DFT results

Calculations on yttrium tantalate [I4_1/amd, tetragonal] with r2SCAN yield a heat of formation of -3.42 eV atom⁻¹. In experiments on YTaO4 (M' monoclinic, P2/c), the formation enthalpy is -3.571 eV/atom (powder, 298 K, oxide melt solution calorimetry with literature oxide enthalpies).
Calculations on Ti6Ga2O [Fm-3m] with r2SCAN yield a heat of formation of -0.95 eV atom⁻¹.